[r2SCAN meta-GGA] GdAgGe (space group P63mc): V/N = 21.5 Å^3/atom [expt.: GdAgGe (P-62m): volume = 20.92 Å³/atom (diffraction)]
[r2SCAN meta-GGA] Ni1 Si2 Ta2 (space group Immm): V/N = 13.9 Å^3/atom
[r2SCAN+U] Co1 K1 O2 (space group P212121): V/N = 15.6 Å^3/atom [expt.: Co1 K1 O2 (P4/nmm): volume = 14.36 Å³/atom (diffraction)]
[r2SCAN+rVV10] In1 Te2 (space group P-3m1): V/N = 30.1 Å^3/atom
[r2SCAN+U] CuMn2Cl6 (space group C2/m): V/N = 21.2 Å^3/atom
[DFT (PBE)] Ca2 N3 Nb1 (space group Cmc21): V/N = 16.4 Å^3/atom
[DFT (PBE)] LiLaAg2Sb2 (space group P-3m1): V/N = 23.8 Å^3/atom
[r2SCAN meta-GGA] SrTaO2N (space group Ima2): V/N = 13.3 Å^3/atom
[r2SCAN+U+rVV10] CoOF (space group Pmmn): V/N = 10.6 Å^3/atom
[r2SCAN meta-GGA] B1 Li1 Ni2 (space group R-3m): V/N = 10.1 Å^3/atom
[r2SCAN+rVV10] Cl2 F9 Mg2 Rb3 (space group I4/mmm): V/N = 15.5 Å^3/atom
[r2SCAN+rVV10] Ca2 Ni3 O8 (space group R-3m): V/N = 11.1 Å^3/atom
[r2SCAN meta-GGA] Cl3 Cs1 Rb1 Tl1 (space group I4/mmm): V/N = 31.4 Å^3/atom
[r2SCAN+rVV10] As2 Pt1 Rb2 (space group Cmcm): V/N = 29.9 Å^3/atom
[r2SCAN+D4] Al2 F1 O5 Ta1 (space group Pmn21): V/N = 9.9 Å^3/atom
[r2SCAN meta-GGA] cubic MoC (space group Fm-3m): V/N = 10.4 Å^3/atom
[DFT (PBE)] antiperovskite Mn3AgN (space group Pm-3m): V/N = 12.4 Å^3/atom [expt.: volume = 12.99 Å³/atom (diffraction)]
[DFT (PBE)] Hf2 Ti1 V3 (space group P63/mmc): V/N = 16.9 Å^3/atom
[r2SCAN+rVV10] KBe2F5 (space group P321): V/N = 12.4 Å^3/atom
[DFT (PBE)] B1 Mn1 Ta1 (space group P-62m): V/N = 11.1 Å^3/atom
[DFT (PBE)] Rh1 Sn2 (space group I4/mcm): V/N = 20.2 Å^3/atom [expt.: volume = 19.25 Å³/atom (diffraction)]
[r2SCAN meta-GGA] Fe1 Nb1 (space group Pm-3m): V/N = 14.6 Å^3/atom
[HSE06 hybrid DFT] O7 S1 Si2 (space group C2): V/N = 15.0 Å^3/atom
[DFT (PBE)] La1 Mn1 Si2 (space group Cmcm): V/N = 18.6 Å^3/atom [expt.: volume = 18.86 Å³/atom (293 K, diffraction)]
[DFT (PBE)] Mn3IrSi (space group P213): V/N = 13.2 Å^3/atom
[r2SCAN+rVV10] CsNa2BP2 (space group I4/mmm): V/N = 26.7 Å^3/atom
[r2SCAN meta-GGA] Be2 Nb4 Si1 Ti1 (space group I4/mcm): V/N = 14.9 Å^3/atom
[r2SCAN meta-GGA] CsFeTe2 (space group I-4m2): V/N = 36.1 Å^3/atom
[DFT (PBE)] ordered Sc3Ga0.5Al0.5 (space group P-6m2): V/N = 21.5 Å^3/atom
[r2SCAN+U] BaNi2Si2O8 (space group P-1): V/N = 12.2 Å^3/atom
[r2SCAN+rVV10] Al2 Li1 N4 Sb1 (space group Pc): V/N = 11.5 Å^3/atom
[r2SCANh] O12 Sn3 Sr4 V1 (space group P21): V/N = 12.8 Å^3/atom